- Ga3In4As3Sb4 in Cm, under 1.5 GPa pressure: DFT-r2SCAN V/N 28.7 Å3/atom
- cubic silver tantalate, under biaxial strain of +3% in the (001) plane: GW (G0W0 from PBE) computed bandgap 2.43 eV
- GaInNSb in R3m: MACE-MPA-0 (machine-learned potential) (remark: without LO-TO splitting) ω_max(Γ) 465 cm-1
- Mo3TaS8 in Imm2, +1% axial strain in the [001] direction: r2SCAN+rVV10 computed bandgap 0.00 eV
- B1 scandium mononitride: DFT-PBEsol V/N 11.1 Å3/atom; vs experiment: volume = 11.39 Å³/atom (diffraction)
- ordered InP0.5As0.5 in P-4m2, under 0.5 GPa pressure: GFN1-xTB (tight binding) V/N 27.0 Å3/atom
- Sn2Cu3Ag3 in Pm: DFT (LDA) density of states within about 0.2 eV of the Fermi energy 0.290 states/eV per atom
- FeCoPd in I4mm: MACE-MPA-0 (machine-learned potential) (remark: doubtful: it relaxed to a cell whose proportions differ from the given one's by over 8%; without LO-TO splitting) ω_max(Γ) 213 cm-1